Simulation summary

Formula	Space group	experiment	Method	Volume per atom [Å3/atom]
Ti2Tc	I4/mmm	-	DFT-r2SCAN	16
SnZr₂B₂	P6̄m2, hexagonal	-	DFT-r2SCAN	15
HfC₂N₄	C2/c, monoclinic	-	DFT-r2SCAN	16
AlBaH₅	Pna2₁, orthorhombic	-	DFT-r2SCAN	12
SnCaTe₂	R3̄m, rhombohedral	-	r²SCAN+rVV10	32
GaPO3	P21	-	DFT-r2SCAN	15
Cu₃KTe₃	Pm3̄n, cubic	-	DFT-r2SCAN	27
RuMnAs	P4/nmm, tetragonal	RuMnAs (P-62m): volume 14.76 Å³/atom (diffraction)	DFT-r2SCAN	16
NiTa₄Ge	I422, tetragonal	-	DFT-r2SCAN	16
InTe	C2/m, monoclinic	InTe (Fm-3m): volume 29.22 Å³/atom (diffraction)	r²SCAN+rVV10	35
Zn₂CaSi₂	I4/mmm, tetragonal	-	DFT-PBE	18
ZnNa₂SiSe₄	Pc, monoclinic	-	r²SCAN+rVV10	24
Hf₃N₂S	P6₃/mmc, hexagonal	-	r²SCAN+rVV10	13
RuRaCl₆	R3̄m, rhombohedral	-	r²SCAN+rVV10	26
TlNaTeO₃	P3₁, trigonal	-	r²SCAN+rVV10	18
VTa₂C₂	R3̄m, rhombohedral	-	DFT-r2SCAN	12